Calculated properties

- rhombohedral ScCuO<sub>2</sub>: GW (G0W0 from PBE) theoretical min. direct gap 3.630 eV; vs measured: optical gap 3.88 eV (3-layer polytype, powder, UV-vis absorption spectra)
- Ge<sub>9</sub>Si [R3m], biaxial ε<sub>∥</sub> = -1.5%, (0001) plane: PBEsol volume per atom 22 Å3/atom
- MoPt [P4/mmm], constrained to the CoPt lattice: PBEsol frequency of the lowest Γ-point optical mode (negative values denote imaginary frequencies) 210.7 1/cm
- LaMn<sub>2</sub>Ge<sub>2</sub> [I4/mmm], biaxial ε<sub>∥</sub> = -3%, (001) plane: PBE out-of-plane strain ε<sub>⊥</sub> for the (001) orientation 3.789 %
- BaSrZrTiO<sub>6</sub> [Pmm2]: PBEsol frequency of the lowest Γ-point optical mode (negative values denote imaginary frequencies) 70.88 1/cm
- Sr<sub>4</sub>WFe<sub>3</sub>O<sub>12</sub> [P4/mmm]: PBEsol density 6.371 g/cm³, mean nearest-neighbor separation 2.067 Å, unit-cell edge length a 5.485 Å, cell length c 7.743 Å, average of the 6 shortest interatomic distances from the W site 1.905 Å
- MnCoPtNi [Pmmm], biaxial ε<sub>∥</sub> = +1.5%, (001) plane: PBEsol (remark: doubtful) magnetization M 1.3 μB per atom
- Ir<sub>2</sub>GeSi [P2<sub>1</sub>]: PET-OMat-S (machine-learned potential) volume per atom 14 Å3/atom
- Hf<sub>2</sub>ZrGeO<sub>8</sub> [Amm2]: PBE electron effective mass 0.74 mₑ
- Sc<sub>3</sub>AlGe [Pm-3m]: r2SCAN volume per atom 25 Å3/atom
- TiO<sub>2</sub>(B): LDA theoretical min. direct gap 2.933 eV; vs measured: TiO2 (anatase, I41/amd): smallest direct gap 3.98 eV (experiment quoted from earlier work)
- Li2CdPb [Fm-3m]: revPBE frequency of the lowest Γ-point optical mode (negative values denote imaginary frequencies) 64.71 1/cm